Task: estimate the PBE+D3(BJ) result for ZnO [P42/mnm] (+0.5% biaxial strain in the (001) plane).
Answer: calculated electronic band gap 0.7 eV
In the lab, unstrained ZnO (P63mc) shows a band gap of 3.37 eV (300 K).

Task: estimate the LDA result for AuSn2 [Fm-3m].
Answer: DOS within ~0.2 eV of E_F 0.538 states/eV per atom and Fermi-surface average of v_F 9.525 10⁵ m/s

Q: What does r2SCAN give for HgTm [Pm-3m]?
A: The magnetization M is 0.8 μB/atom.

Task: estimate the PBEsol result for HfNZr [Cmmm] (at p = 4 GPa).
Answer: electronic density of states at the Fermi level N(E_F) 0.468 states/eV per atom

Task: estimate the PET-OMat-S (machine-learned potential) result for Ge2PbSi [Cm].
Answer: formation energy per atom 0.2 eV atom⁻¹

Task: estimate the PET-OMat-S (machine-learned potential) result for cadmium [I4/mmm].
Answer: volume per atom 23 Å³/atom
In the lab, Cd (P63/mmc) shows a volume of 21.59 Å³/atom (diffraction).

Task: estimate the PBEsol result for Mg2PdZn [P4/mmm] (under uniaxial strain of -2% in the [110] direction).
Answer: strain averaged over the two transverse directions 0.607 %

Q: What does PBEsol give for Ta2Ti2Si3Ge [Pm]?
A: The formation energy per atom is -0.4 eV atom⁻¹.

Task: estimate the r2SCAN result for CoPdSi4Ti2 [Pm] (at p = 3 GPa).
Answer: volume per atom 14 Å³/atom

Task: estimate the mBJ result for InO4ScZn [R3m].
Answer: hole effective mass m_h* harmonically averaged over directions 2.063 m0

Q: What does PET-OMAD-S (machine-learned potential) give for MoP3TaW [P3m1]?
A: The formation energy per atom is -0.8 eV atom⁻¹.

Q: What does PBE give for zinc-blende gallium nitride [F-43m] (+2.25% [001] uniaxial strain, lateral dimensions fixed)?
A: The calculated lowest direct band-gap energy E_dir is 1.364 eV.
Experimentally, unstrained GaN (cubic, F-43m) has a band gap of 3.3 eV.

Q: What does PBE give for LiO4Ti3 [Cmmm] (at p = 15 GPa)?
A: The DOS within ~0.2 eV of E_F is 0.411 states/eV per atom.

Q: What does PET-OMAD-S (machine-learned potential) give for AgCdO4P [Cmcm] (ε_biax = -1.5% in the (001) plane, all other strains zero)?
A: The energy relative to the unstrained structure is 4.460 meV/atom and the half-trace of the in-plane stress tensor (compression negative) is -3.980 GPa.

Q: What does PET-OMat-S (machine-learned potential) give for Ga2Li2Sr [I4/mmm]?
A: The elastic constant C44 is 12.44 GPa.

Task: estimate the PBEsol result for rock-salt lanthanum antimonide [Fm-3m].
Answer: volume per atom 34 Å³/atom
Experimentally, LaSb (Fm-3m) has a volume of 34.17 Å³/atom (diffraction).